Computed values

## tungsten sulfoselenide (WSeS) (Pnma)
HSE results
calculated least direct gap: 1.92 eV
experiment: WSeS (alloy, P63/mmc): optical gap 1.77 eV (1 layer, micro-photoluminescence peak)

## LiFeF3 (Fddd)
r2SCAN+U results
calculated least direct gap: 3.16 eV

## KMn2Zn2As3 (P4mm)
HSE results
calculated least direct gap: 1.05 eV
density: 4.58 g/cm³

## NaRh2O3(OH) (P2_1/m)
r²SCAN results
calculated least direct gap: 1.69 eV

## BaMg2P2 (P-3m1)
LAK results
calculated least direct gap: 2.32 eV

## Ta2RhIrSn2 (I-42d)
HSE results
calculated least direct gap: 1.67 eV

## Y2Ti2O4Se3 (I4/mmm)
HSE results
calculated least direct gap: 1.55 eV
density: 5.05 g/cm³
energy above competing phases: 66 meV/atom

## Pb3Ta4O13 (R3m)
HSE results
calculated least direct gap: 4.16 eV

## NaLuP2S6 (P-1)
HSE results
calculated least direct gap: 3.59 eV

## IrTeI (C2/m)
HSE results
calculated least direct gap: 1.48 eV
calculated band gap with spin-orbit coupling: 1.27 eV

## CsNa2Pb2Cl7 (P4/mmm)
HSE results
calculated least direct gap: 2.74 eV

## Rb2PtC2 (P-3m1)
HSE results
calculated least direct gap: 1.81 eV